The (11-20) surface of SrNiAl2 (R3m) (thickness t = 6.3 Å) was studied in DFT-HSE06, where its calculated energy gap equals 0.00 eV.
The (1 0 0) surface of KNa2CrO4 (I-42m) (thickness t = 11.5 Å) was studied in HISS, where its calculated energy gap equals 3.12 eV.
Co3PtNi2 (C2/m) was studied in HSE12s, where its calculated energy gap equals 0.00 eV.
Within DFT-HSE06, Cd2SnGeAs4 (I-4) is found to have a calculated energy gap of 0.35 eV.
The (1 1 0) surface of CdSn4Te5 (I4) (thickness t = 13.9 Å) was studied in HSE12s, where its calculated energy gap equals 0.40 eV.
The (1 0 0) surface of MgZrRh (P4/nmm) (thickness t = 16.2 Å) was studied in DFT-HSE06, where its calculated energy gap equals 0.00 eV.
Within DFT-r2SCAN, the (010) surface of Rb2TiF5 (Immm) (12.6 Å film) is found to have a calculated energy gap of 0.00 eV.
Within r2SCAN+D3(BJ)-ATM, the (1 0 0) surface of Nb3W3Mo2 (Immm) (thickness t = 9.0 Å) is found to have a calculated energy gap of 0.00 eV.
Within DFT-HSE06, the (1 0 0) surface of KBH4 (P42/nmc) (thickness t = 11.6 Å) is found to have a calculated energy gap of 6.46 eV.
Within DFT-r2SCAN, NbVW2Ti4C8 (C2/m) is found to have a calculated energy gap of 0.00 eV.
Within DFT-PBEsol, Ba2ZnNAs (P21/m) is found to have a calculated energy gap of 0.59 eV.
ZnGa2Te4 (I-42m) was studied in SCAN0, where its calculated energy gap equals 1.90 eV. Measurements on ZnGa2Te4 (defect chalcopyrite, I-4) find a band gap of 1.35 eV (298 K, structure uncertain).
The (0 1 0) surface of Ca2CrNbO6 (P21/c) (thickness t = 11.0 Å) was studied in DFT-r2SCAN (remark: not the ground state), where its calculated energy gap equals 1.36 eV.
Within rev-vdW-DF2, a two-dimensional crystal of rhombohedral CrCl3 (layer count 2) is found to have a calculated energy gap of 1.69 eV. In experiments on CrCl3 (2D monolayer of edge-sharing CrCl6 octahedra, R-3), the band gap is 2.68 eV (monolayer, film, 4.3 K, scanning tunnelling spectroscopy).
Cd2HgTe3 (Pmn21) was studied in DFT-HSE06, where its calculated energy gap equals 0.85 eV.
FeAl3 (P42/mnm) was studied in HSEsol, where its calculated energy gap equals 0.65 eV.
Within DFT-PBEsol, Sr4PdAu3 (Pmm2) is found to have a calculated energy gap of 0.00 eV.
A (001)-oriented film of Ag4Cu5 (around 12 Å thick, {531} surface in the parent cubic setting, substitutional Al on the outermost Ag sites) was studied in DFT-HSE06, where its calculated energy gap equals 0.00 eV.
Within DFT-r2SCAN, the (0001) surface of Nb3Se4 (P63/m) (thickness t = 8.6 Å) is found to have a calculated energy gap of 0.00 eV. When bulk Nb3Se4 (P63/m) is measured, the band gap is 0 eV (a metal, no gap).
Within DFT-HSE06, Cs2K2Zn4SbP3 (Cm) is found to have a calculated energy gap of 0.82 eV.
The (0 1 0) surface of SrCuMnSe3 (P21/m) (thickness t = 5.9 Å) was studied in HISS, where its calculated energy gap equals 0.00 eV.
The (10-10) surface of La3RhAl3Sn2 (P-62m) (thickness t = 6.4 Å) was studied in DFT-HSE06, where its calculated energy gap equals 0.00 eV.
Within DFT-PBEsol, the (1 0 0) surface of Rb2VCl4Br2 (I4/mmm) (thickness t = 10.6 Å) is found to have a calculated energy gap of 0.00 eV.
Within DFT-HSE06, the (11-20) surface of TlCdInBr6 (P312) (7.0 Å film) is found to have a calculated energy gap of 4.04 eV.
The (10-10) surface of Y2ZrIr3 (P63/mmc) (thickness t = 4.9 Å) was studied in DFT-HSE06, where its calculated energy gap equals 0.00 eV.
A (100)-oriented film of Sc2Se (thickness: approx. 7 Å) was studied in rev-vdW-DF2, where its calculated energy gap equals 0.00 eV.
The (001) surface of Nb3Ru (Cmcm) (4.5 Å film) was studied in DFT-r2SCAN, where its calculated energy gap equals 0.00 eV.
Within GW (G0W0@PBEsol), a sheet of CdI2-type CaI2 (P-3m1) (2 layers) is found to have a calculated energy gap of 6.63 eV. As measured, bulk CaI2 (P-3m1) has a band gap of 6.0 eV.
Within DFT-r2SCAN, the (1 1 0) surface of CaLaAuZn (F-43m) (thickness t = 7.7 Å) is found to have a calculated energy gap of 0.00 eV.
Within HSE12s, the (11-20) surface of AuCrTe2 (R-3m) (thickness t = 3.9 Å) is found to have a calculated energy gap of 0.00 eV.
Within DFT-HSE06, Cs2RbGaF6 (Fm-3m) is found to have a calculated energy gap of 8.32 eV.
Within DFT-r2SCAN, the (0 1 0) surface of BaIn4Sb2 (C2/m) (thickness t = 7.6 Å) is found to have a calculated energy gap of 0.00 eV.